Simulation summary

PBEsol run on FeBr₂ (iron bromide), sheet, two layers, turned 180°, Br over Br finished: magnetic moment = 1.33 μB per atom
LDA run on Mn₂Cd₂AsPI₂ in P3m1, 1 + 1 superlattice finished: magnetic moment = 1.01 μB per atom
LDA run on Cu₄CoNiSn₂ intermetallic in C2/m, 2 + 2 superlattice (remark: doubtful) finished: magnetic moment = 0.00 μB per atom
LDA (VWN) run on CoBr2, sheet, two layers, parallel, Br over Br finished: magnetic moment = 1.00 μB per atom
PBE run on CoNiCu2Al4 in P4/mmm, 1 + 1 superlattice finished: magnetic moment = 0.06 μB per atom
PBEsol run on Fe₂CoAg intermetallic in Pmmm finished: magnetic moment = 1.75 μB per atom
r2SCAN run on MnCoSi (manganese cobalt silicide) in P6₃/mmc finished: magnetic moment = 1.08 μB per atom
PBEsol run on CeYCu₄Si₂Ge₂ in P4mm, 1 + 1 superlattice finished: magnetic moment = 0.04 μB per atom
optB86b-vdW run on MnFeCo₆ intermetallic in Pmm2, 1 + 1 superlattice (remark: doubtful) finished: magnetic moment = 1.01 μB per atom
PBE run on Fe2Rh2N in P4/mmm finished: magnetic moment = 1.30 μB per atom
PBEsol run on FeCoPdNi intermetallic in Pmmm finished: magnetic moment = 1.38 μB per atom; vs lab value: Fe0.25Co0.25Ni0.25Pd0.25 (alloy, Fm-3m): saturation moment per atom 1.458 μB (50 K, isothermal magnetization curve)
r2SCAN run on Co₂Pt₃PdNi₂ intermetallic in Pmm2 finished: magnetic moment = 0.94 μB per atom